WSeS [P31c], (0001) surface
functional: r²SCAN+rVV10
surface energy γ: 0.17 J/m2

Be2Si2C3 [P-4m2]
functional: SCAN
net magnetic moment μ: 0.00 μB/atom

ilmenite-type NiMnO3
functional: r²SCANh
calculated bandgap energy: 2.97 eV
experiment: NiMnO3 (rhombohedral, R-3): band gap = 2.2 eV (nanostructure, UV-visible absorption)

Ti3Tc3Co [Cmcm]
functional: r2SCAN
ΔEf: -0.45 eV/atom

Tl2Ag5O6 [P-31m]
functional: r2SCAN
bulk modulus K: 111 GPa

Nb2B3 [Cmcm]
functional: r2SCAN
ΔEf: -0.82 eV/atom

ordered Ga1.5Al0.5O3 [Pna21]
functional: r²SCAN+rVV10, averaged at 300 K
mean hole effective mass mh*: 11.26 m₀

ScSbO3 [R-3], scheme: MBD-FI, parts: layers
functional: HSE06+TS (on r²SCAN+rVV10's structures)
HSE06 exfoliation energy E_exf with TS dispersion correction: 22.0 meV/Å^2

Li5Ag3Be4F16·4H2O [P1]
functional: r2SCAN
shear modulus of elasticity: 11 GPa
Young's modulus of elasticity: 29 GPa

MgPt5Si [P4/mmm]
functional: r2SCAN
mass per unit volume: 15.86 g cm⁻³
decomposition energy ΔEd (compound minus competing phases): 11 meV per atom
cohesive energy: 5.66 eV/atom
density of states at the Fermi level: 0.59 per eV per atom

TlZn8Co15S32 [R-3m]
functional: r2SCAN
mass per unit volume: 4.86 g cm⁻³
decomposition energy ΔEd (compound minus competing phases): 33 meV per atom
cohesive energy: 3.81 eV/atom

fcc Fe [Fm-3m], (100)-oriented surface
functional: r2SCAN
surface energy γ: 2.35 J/m2
experiment: Fe (γ, Fm-3m): mean surface energy = 2.15 J/m² (high temperature, printed temperature unit doubtful)

Ho3Pd2Ge3 [Cmcm]
functional: r2SCAN
mean E_vac for a set of vacancies: 1.62 eV

HgZnSeS [R3m]
functional: HSE06
calculated smallest valence-to-conduction band separation at the same k-point: 1.23 eV

LiSr3CdAsS3 [R3m]
functional: r2SCAN
ΔEf: -1.81 eV/atom

BaCaLa6Sc4Mg4Ge8H6 [P4mm]
functional: r2SCAN
shear modulus of elasticity: 43 GPa
Young's modulus of elasticity: 104 GPa

ZnF2·H2O [Cmcm]
functional: r2SCAN
bulk modulus K: 75 GPa

Mg3Sc6Hf2Te16 [C2/m]
functional: r²SCAN+rVV10
average volume per atom: 29.4 Å³ per atom

Ni5AlTe2 [I4/mmm]
functional: PBEsol
mass per unit volume: 7.89 g cm⁻³
decomposition energy ΔEd (compound minus competing phases): 122 meV per atom
density of states at the Fermi level: 0.72 per eV per atom

SrIr2P2 [P3221]
functional: r2SCAN
shear modulus of elasticity: 59 GPa
Young's modulus of elasticity: 155 GPa

Zn2SiS4 [Pnma], P on S's site
functional: the study of a defect in HSE06 (with r²SCAN's lattice and size correction)
EC − ED (HSE06): 2.68 eV
defect acceptor charge transition level (CTL) relative to EV from the HSE06 hybrid functional: 1.51 eV
HSE06 energy separation between the deepest defect level and the nearest band edge: 1.51 eV

Na17BaMg18RhBi17 [Cm], (001)-oriented surface
functional: r2SCAN
remark: on the Na8Ba side of (001), next to Rh
dissociative adsorption barrier of gas-phase CH4 (r2SCAN): 0.60 eV
r2SCAN activation energy for dissociation of adsorbed CH4: 0.72 eV
CH4 dissociation TS energy (r2SCAN): 0.60 eV

BeSnF4 [P3]
functional: r²SCAN+rVV10
mass per unit volume: 3.92 g cm⁻³
cohesive energy: 4.75 eV/atom

ReAu11Bi6Sb12Te6 [P-3], (0001)-oriented surface
functional: r2SCAN
surface energy γ: 0.51 J/m2

NaZr2N3 [Immm], (011) surface
functional: r2SCAN
surface energy γ: 1.13 J/m2

SrP3 [C2/m]
functional: r²SCAN+rVV10
ΔEf: -0.80 eV/atom

ZrIrAl [P-62m]
functional: HSE06
calculated bandgap energy: 0.00 eV

Zn5In4Ga4S17 [I-4]
functional: r²SCAN+rVV10
average volume per atom: 21.9 Å³ per atom

AgTaF8 [Cmcm]
functional: HSE06
calculated smallest valence-to-conduction band separation at the same k-point: 2.76 eV
calculated fundamental gap including spin–orbit effects: 2.77 eV

CaPm31N31S [P1]
functional: HSEsol
mass per unit volume: 7.94 g cm⁻³
decomposition energy ΔEd (compound minus competing phases): 29 meV per atom

Sr4In2N [I41/amd]
functional: r2SCAN
mass per unit volume: 4.69 g cm⁻³
decomposition energy ΔEd (compound minus competing phases): -24 meV per atom
cohesive energy: 3.04 eV/atom
density of states at the Fermi level: 0.42 per eV per atom
experiment: density = 4.69 g/cm³ (tetragonal, calculated from X-ray cell)

V2MoO7 [P213]
functional: r²SCAN+U
mass per unit volume: 3.10 g cm⁻³
decomposition energy ΔEd (compound minus competing phases): 36 meV per atom